| Compound | Space group | Case | Functional | Remark | Result | lab value |
|---|---|---|---|---|---|---|
| sodium aurate (NaAuO2) | No. 63 | +1% uniaxial strain along [010] | PBEsol | doubtful | directionally averaged hole effective mass (harmonic mean) 2.047 m_0 | - |
| post-perovskite magnesium metagermanate | No. 63 | - | HSE06+BSE | - | 589 nm reflectivity 10.04 %; refractive index at 589 nm 1.927 | MgGeO3 (phase not stated): refractive index = 1.741 (at 589 nm, least principal value) |
| indium(I) bromide (InBr) | No. 63 | - | r²SCAN | without LO-TO splitting | highest Γ-point phonon frequency 96 1/cm | - |
| GaAgLa2 | No. 225 | - | r²SCAN+rVV10 | - | average volume per atom 27 Å3/atom | - |
| Cu2IrBa | No. 166 | on the lattice of BaNiCu2 | PET-OMat-S (machine-learned potential) | - | bulk modulus K 81 GPa | - |
| dimanganese boride (Mn2B) | No. 140 | - | AM05 | - | mean density of states in a window of roughly ±0.2 eV centred on E_F 0.807 states/eV per atom | - |
| NiCs2Cl5 | No. 123 | - | r²SCAN | doubtful | electron band mass 3.38 m_0 | - |
| 4H-silicon carbide | - | - | r²SCAN | - | directionally averaged hole effective mass (harmonic mean) 0.599 m_0 | hole mass = 1 m_e (4H, 300 K) |
| Ga2InSb3N6 | No. 38 | on the lattice of InGa2Al3N6 | r²SCAN | - | average distance from each atom to its closest neighbor 1.883 Å; Sb-site bond distance averaged over the first neighbor shell 2.031 Å | - |
| Al2Au2Ba | No. 12 | at 0.5 GPa | r²SCAN | - | calculated density 8.382 g cm⁻³; average distance from each atom to its closest neighbor 2.803 Å; shortest Au nearest-neighbor distance 2.619 Å | - |
| Co3Sb | No. 221 | - | WC | - | calculated bandgap energy 0.0 eV | - |
| BiFeO3 | P4mm | +2.4% uniaxial strain along [110] | HSE06 | - | maximum local spin moment 4.086 μB | unstrained BiFeO3 (R3c): ordered moment = 3.8 μB (for Fe, approximate) |
| AuFeY2 | No. 123 | +1.5% biaxial strain in the (001) plane | PBEsol | - | mean density of states in a window of roughly ±0.2 eV centred on E_F 1.081 states/eV per atom; average band velocity magnitude at E_F 3.220 10⁵ m/s; spin polarisation near the Fermi level -38.32 %; maximum local spin moment 1.709 μB; orbital magnetic moment of the most magnetic element 0.060 μB; average in-plane stress (tensile positive) 1.248 GPa | - |
| Ga2Y6CN | No. 123 | - | SevenNet-0 (machine-learned potential) | - | heat of formation -0.8 eV per atom | - |
| Sn4ZnCu3La2 | No. 115 | +0.75% biaxial strain in the (001) plane | r²SCAN | - | out-of-plane strain normal to (001) -0.712 % | - |
| RhPrSi | No. 129 | - | HSE06 | - | magnetic moment 0.8 μB/atom | - |
| Mn5WHf4 | No. 123 | - | r²SCAN | doubtful | heat of formation 0.0 eV per atom | - |
| C2N2O3 | No. 62 | - | MS-PBEl | - | calculated direct band gap 3.148 eV | - |
| MnCo2Pt4Ni | P2/m | - | PBEsol | - | mean density of states in a window of roughly ±0.2 eV centred on E_F 1.236 states/eV per atom; spin polarisation near the Fermi level -35.13 %; maximum local spin moment 3.230 μB | - |
| gallia (Ga2O3) | No. 62 | +1.5% uniaxial strain along [100] | r²SCAN+D3(BJ) | - | average volume per atom 11 Å3/atom | unstrained Ga2O3 (C2/m): volume = 10.44 Å³/atom (273 K, diffraction) |
| carbon disulphide (CS2) | No. 60 | at 2 GPa | r²SCAN+D3(BJ) | - | directionally averaged hole effective mass (harmonic mean) 0.843 m_0 | - |
| Hg2Cd2KSb3 | No. 166 | on the lattice of KCd2Hg2As3 | SCAN+rVV10 | - | mean density of states in a window of roughly ±0.2 eV centred on E_F 0.146 states/eV per atom | - |
| RbCuCoTe2 | I-4m2 | - | r²SCAN | - | heat of formation -0.5 eV per atom | - |
| Rh3CoSb4P4 | No. 1 | - | PBEsol | - | electron band mass 0.65 m_0 | - |
| AlFe3Ti2 | No. 123 | +3% uniaxial strain along [001] | r²SCAN | - | average volume per atom 12 Å3/atom | - |
| Al2CoIr2MnTi2 | No. 115 | - | MACE-MPA-0 (machine-learned potential) | - | stiffness matrix element C44 127.9 GPa; ν (Hill average) 0.291; v_L (polycrystal) 5.613 km/s; speed of sound (shear waves, polycrystal) 3.046 km/s; Θ_D (elastic) 422.4 K | - |
| Mn3Al2B2 | Cmmm | spins alternating (100) planes | PBEsol | - | average volume per atom 10 Å3/atom | - |
| rutile NiF2 | P42/mnm | - | MS-B86bl | not the ground state | magnetic moment 0.7 μB/atom | - |
| In6GaAlN6P2 | No. 8 | - | SevenNet-0 (machine-learned potential) | - | modulus of rigidity (Hill average) 32.32 GPa; polycrystalline Young's modulus (Hill) 86.85 GPa; ν (Hill average) 0.343; empirically estimated Vickers hardness 4.881 GPa; v_L (polycrystal) 4.881 km/s; speed of sound (shear waves, polycrystal) 2.384 km/s | - |
| AuV8 | No. 139 | - | MACE-MPA-0 (machine-learned potential) | - | lowest zone-center optical phonon frequency (negative if imaginary) 92.57 1/cm | - |
| BaSrFe2O6 | P4/mmm | +2.25% shear strain between [001] and [100] | PET-OMat-S (machine-learned potential) | - | E_strain 1.727 meV per atom; shear stress 1.952 GPa | - |
| Ni2CuSn2 | P3m1 | - | r²SCAN | - | calculated density 8.835 g cm⁻³; average distance from each atom to its closest neighbor 2.512 Å; cell parameter a 4.202 Å; c 5.143 Å; mean distance between the copper site and the 11 closest atoms 2.741 Å | - |